Calculated properties

1. 3R-TaS2 (space group R3m): PBE+D3(BJ) volume per atom 19 Å³/atom [lab value: TaS2 (Fmm2): volume = 35.06 Å³/atom (diffraction)]
2. wurtzite InP (space group P63mc), neutral P vacancy, 36-atom cell: HSE06+D3(BJ) (remark: doubtful) net spin magnetisation per cell 1 Bohr magnetons
3. HgZnSeTe (space group P3m1), (11-20) surface, 6.4 Å film: HSE06 hybrid DFT calculated direct gap Eg,dir 2.242 eV
4. hexagonal TaNb₂N₃ (space group P-6m2, no. 187), neutral antisite Nb on the Ta sublattice, 24 atoms/cell: DFT (PBE) electronic density of states near the Fermi level (within about 0.4 eV) 0.110 states/eV per atom
5. orthorhombic MoFe₂B₄ (space group Immm, no. 71), (001) surface plane, 18.8 Å thick: optB86b-vdW workfunction 4.8 eV
6. monoclinic ordered In₀.₂Ga₀.₈Sb (space group Cm, no. 8), neutral H interstitial, 30 atoms/cell: DFT (PBEsol) (remark: doubtful) net spin magnetisation per cell 0.373 Bohr magnetons, highest spin moment of any atom 0.054 Bohr magnetons
7. triclinic Zn₄Sn₂SiGeN₈ (space group P1, no. 1): DFT-LDA calculated bandgap 1.5 eV
8. demicheleite-(I) (BiSI), (010) surface plane, 8.3 Å thick: HSE06@PBE calculated direct gap Eg,dir 2.820 eV [lab value: bulk BiSI (Pnma): smallest direct gap = 1.63 eV (room-temperature photoluminescence peak)]
9. LiCrTiO4 (space group Imma): DFT (PBEsol) lattice constant a 5.781 Å, cell parameter along the b axis 5.904 Å, unit-cell edge length c 8.218 Å
10. triclinic TaWSi₄ (space group P-1, no. 2): DFT (PBEsol) electronic density of states near the Fermi level (within about 0.4 eV) 0.240 states/eV per atom, polycrystalline shear modulus in the Voigt-Reuss-Hill approximation 173.1 GPa, Hill-averaged Young's modulus 407.8 GPa, Poisson's ratio from the Hill-averaged bulk and shear moduli 0.178, polycrystalline longitudinal sound velocity 6.811 km/s, polycrystalline shear wave velocity 4.262 km/s
11. orthorhombic MgGeCS (space group Pmm2, no. 25), neutral Ge vacancy, vs. pure elements, 32 atoms/cell: PET-OMat-S (machine-learned potential) energy of formation 4.8 eV
12. orthorhombic ordered Hf₀.₅Ti₀.₅O₂ (space group Pmc2₁, no. 26), substitutional Ta on the Hf site, 1 of 4 replaced: r2SCAN meta-GGA lattice constant a 3.901 Å, unit-cell edge length c 6.153 Å, average bond length at the dopant site (5 nearest neighbors) 1.919 Å, change in cell volume per atom -0.032 %
13. SnPbSi2CGe3 (space group Pm): DFT (PBEsol) electronic density of states near the Fermi level (within about 0.4 eV) 0.176 states/eV per atom, mixing energy relative to SnSi₃CGe₃ and SnPb₃CGe₃ in the Amm2 structure 31.33 meV atom⁻¹
14. monoclinic ordered Ge₀.₂₅Si₀.₇₅O₂ (space group C2/m, no. 12): DFT (PBEsol) volume per atom 8 Å³/atom
15. tetragonal CoNi₃ (space group I4/mmm, no. 139), (100) surface plane, 6.9 Å thick: DFT (PBEsol) electronic density of states near the Fermi level (within about 0.2 eV) 1.519 states/eV per atom, spin polarization near the Fermi level -75.45 %, highest spin moment of any atom 1.886 Bohr magnetons
16. NbSSe, substitutional Br on the Se site in a sheet, with 25% bromine: DFT (PBEsol) (remark: doubtful) workfunction 5.8 eV
17. orthorhombic NaAg₂BiTe₄ (space group Fmm2, no. 42): PET-OMAD-S (machine-learned potential) volume per atom 35 Å³/atom
18. trigonal ordered WS₁.₂₅Se₀.₇₅ (space group P3m1, no. 156), substitutional Ta on the W site (site 4 of 4), 1 of 12 replaced: PBE+D3(BJ) lattice constant a 3.212 Å, unit-cell edge length c 24.62 Å, average bond length at the dopant site (6 nearest neighbors) 2.498 Å, change in cell volume per atom 0.377 %
19. NbW (space group Cmmm), (100) surface, 8.1 Å film: DFT (PBE) calculated bandgap 0.0 eV
20. wurtzite CdS (space group P63mc), Te substituting for S, 1 in 24: r2SCAN+D3(BJ) (remark: doubtful: it includes the strain energy of another functional's geometry) substitutional energy 0.9 eV
21. rutile MoO₂, (001) surface plane, 4.7 Å thick: DFT (PBEsol) (remark: doubtful: the cells may differ in a second way, such as a distortion that only some of them made, so their differences needn't come from the stated change) electronic density of states near the Fermi level (within about 0.2 eV) 0.335 states/eV per atom, highest spin moment of any atom 0.000 Bohr magnetons
22. TaNbC2 (space group P-6m2), (11-20) surface, 4.7 Å film: DFT (PBE) average nearest-neighbor distance 2.089 Å, film thickness measured between the outermost atomic centers 3.088 Å, shortest interatomic distance 2.048 Å
23. trigonal Cd₂ZnTe₃ (space group P3m1, no. 156), (11-20) surface plane, 9.1 Å thick: DFT (PBE) ionization potential 5.3 eV
24. monoclinic Hf₃Zr₅C₂N₆ (space group Pm, no. 6): r2SCAN meta-GGA electronic density of states near the Fermi level (within about 0.4 eV) 0.269 states/eV per atom, mixing energy relative to Hf₄CN₃ and Zr₄CN₃ in the R-3m structure 5.437 meV atom⁻¹
25. orthorhombic Pb₂Ge₂SSeTe₂ (space group Pmm2, no. 25): SevenNet-l3i5 (machine-learned potential) maximum zone-centre vibrational frequency of the computational cell 194.8 cm⁻¹
26. orthorhombic In₃Ga₂P₃As₂ (space group Imm2, no. 44): DFT-LDA E_form -0.2 eV atom⁻¹
27. hexagonal WMoS₃Te (space group P-6m2, no. 187), substitutional Sb on the S site (site 1 of 3), 1 of 18 replaced: PET-OMat-S (machine-learned potential) (remark: doubtful: it includes the strain energy of another functional's geometry) substitutional energy 2.1 eV
28. Sb2SeTe2 (space group R3m), sheet, 2 layers: HSE06@PBE (remark: doubtful) EA 4.7 eV
29. monoclinic Sn₄Ge₃ (space group C2/m, no. 12): DFT (PBEsol) electronic density of states near the Fermi level (within about 0.2 eV) 0.462 states/eV per atom
30. monoclinic BaHfGe₂Cl (space group Cc, no. 9): PET-OMat-S (machine-learned potential) polycrystalline shear modulus in the Voigt-Reuss-Hill approximation 17.26 GPa, Hill-averaged Young's modulus 44.14 GPa, Poisson's ratio from the Hill-averaged bulk and shear moduli 0.279
31. orthorhombic TaNbAsP (space group Imm2, no. 44), (100) surface plane, 6.7 Å thick: DFT (PBEsol) electronic density of states near the Fermi level (within about 0.2 eV) 0.517 states/eV per atom
32. hexagonal Ni₂SbTe₂ (space group P6₃/mmc, no. 194), 2D slab, 3L: rev-vdW-DF2 workfunction 4.9 eV